Computed values

Within r²SCAN, MgBeS₄ [P2₁/c, No. 14] is found to have a volume of 16.5 Å³/atom.

LiNi₂Sn₂ [P6̄m2, No. 187] was studied in PBEsol, where its volume equals 15.0 Å³/atom.

As measured, Ag2F (P-3m1) has a volume of 14.56 Å³/atom (diffraction). silver subfluoride (Ag2F) [P-3m1] was studied in r²SCAN, where its volume equals 14.8 Å³/atom.

Pb(OH)₂ [Fdd2, No. 43] was studied in r2SCAN+rVV10, where its volume equals 12.5 Å³/atom.

Within PBEsol, Li₃TmCuO₄ [P1̄, No. 2] is found to have a volume of 10.2 Å³/atom.

Within HSE06, LiGeS [P3̄m1, No. 164] is found to have a volume of 20.2 Å³/atom.

Within PBE, CaCrC₂ [P6₃/mmc, No. 194] is found to have a volume of 11.9 Å³/atom.

Within r²SCAN, ScTcB₂ [Amm2, No. 38] is found to have a volume of 10.9 Å³/atom.

Hf₃P [I4̄, No. 82] was studied in r²SCAN, where its volume equals 19.0 Å³/atom.

PbIn₂Zr₂S₄ [P3̄m1, No. 164] was studied in PBEsol, where its volume equals 23.9 Å³/atom.

In the lab, MoO3 (Pnma) shows a volume of 12.68 Å³/atom (293 K, diffraction). Within r²SCAN, MoO₃ [Pmc2₁, No. 26] is found to have a volume of 13.7 Å³/atom.

CaCd₃Ge₄P₈ [P4̄, No. 81] was studied in r²SCAN, where its volume equals 23.2 Å³/atom.

NaH₂SI [Pmma, No. 51] was studied in HSE06+D3, where its volume equals 22.5 Å³/atom.

Within r²SCAN, CaLaH₅ [I4₁md, No. 109] is found to have a volume of 11.9 Å³/atom.

As measured, InTaO4 (P2/c) has a volume of 11.98 Å³/atom (diffraction). wolframite InTaO₄ was studied in r²SCAN, where its volume equals 12.1 Å³/atom.

SrZnSbF [P4/nmm] was studied in HSE06, where its volume equals 22.1 Å³/atom.